{"compound": "Fe2IrNi5", "space_group": "I4/mmm", "method": "optB88-vdW", "calculated E_gap [eV]": 0.00}
{"compound": "Lu4IrAuAg2", "space_group": "R-3m", "system": "-1.2% uniaxial strain along [0001]", "method": "revPBE", "calculated E_gap [eV]": 0.00}
{"compound": "sodium lanthanum sulfide", "space_group": "I41/amd", "system": "I41/amd symmetry prior to optimization", "method": "PBEsol", "calculated E_gap [eV]": 2.29}
{"compound": "wurtzite silicon carbide", "system": "uniaxial [11-20] strain of -1.5%", "method": "LDA", "calculated E_gap [eV]": 2.00, "expt.": "unstrained SiC (2H, P63mc): band gap = 3.3 eV (298 K, indirect, approximate)"}
{"compound": "otavite (cadmium carbonate)", "system": "-1.2% equibiaxial strain in (10-10)", "method": "HSE06@PBE", "calculated E_gap [eV]": 4.42}
{"compound": "Tl2TiF6", "space_group": "P-3m1", "method": "HSE06", "calculated E_gap [eV]": 4.94}
{"compound": "HfZrS4", "space_group": "P-3m1", "system": "-0.8% biaxial strain in the (0001) plane", "method": "GW (G₀W₀@PBE)", "calculated E_gap [eV]": 1.48}
{"compound": "thortveitite-type magnesium pyroarsenate", "system": "-1% equibiaxial strain in (001)", "method": "PBEsol", "calculated E_gap [eV]": 2.87}
{"compound": "cadmium chloride", "space_group": "R-3m", "system": "+1.5% (0001) biaxial strain, out-of-plane dimension fixed", "method": "LDA (VWN)+SOC", "calculated E_gap [eV]": 3.05, "expt.": "unstrained CdCl2 (R-3m): band gap = 6.4 eV (single crystal, near-normal-incidence reflectance)"}
{"compound": "Ag2ZnO2", "space_group": "P21/c", "system": "+2% biaxial strain in the (100) plane, other dimensions held", "method": "PBE", "calculated E_gap [eV]": 0.00}
{"compound": "GaAl3PSbAs2", "space_group": "Amm2", "system": "+2.4% biaxial strain in the (001) plane", "method": "HSE06@PBE", "remark": "doubtful: the k-points may have missed a band edge, or a crossing of bands", "calculated E_gap [eV]": 1.25}
{"compound": "hexagonal GST", "space_group": "P-3m1", "method": "GW (G₀W₀@PBE)", "calculated E_gap [eV]": 0.35, "expt.": "optical gap = 0.5 eV (hexagonal)"}